{"compound": "rhombohedral Ga5P2As2Sb", "space_group": "R3m", "system": "(0001) biaxial strain, ε = +1.5%", "method": "GFN1-xTB (tight binding)", "atomic volume [Å³/atom]": 24.8}
{"compound": "white tin (Sn)", "method": "DFT-PBE", "atomic volume [Å³/atom]": 28.4, "measured": "volume 27.06 Å³/atom (298 K, diffraction)"}
{"compound": "rock-salt InP", "space_group": "Fm-3m", "method": "DFT (r2SCAN)", "atomic volume [Å³/atom]": 20.7, "measured": "InP (F-43m): volume 25.03 Å³/atom (diffraction)"}
{"compound": "orthorhombic CrGeTe2", "space_group": "Pnnm", "method": "DFT-PBE", "atomic volume [Å³/atom]": 25.5}